| Compound | Symmetry | Case | experiment | Theory | Remark | Average volume per atom [Å³/atom] |
|---|---|---|---|---|---|---|
| brookite TiO<sub>2</sub> | Pbca | -1% [010] uniaxial strain | unstrained TiO2 (Pbca): volume = 10.72 Å³/atom (diffraction) | SevenNet-l3i5 (machine-learned potential) | - | 11.0 |
| RuCo<sub>3</sub>GeSi<sub>3</sub> | R3 | -0.75% biaxial strain parallel to (0001) | - | PET-OMat-S (machine-learned potential) | - | 11.8 |
| Pt2In3Sn | R3m | - | - | optB88-vdW | - | 23.3 |
| VReS3Se | P3m1 | - | - | LDA | doubtful | 16.6 |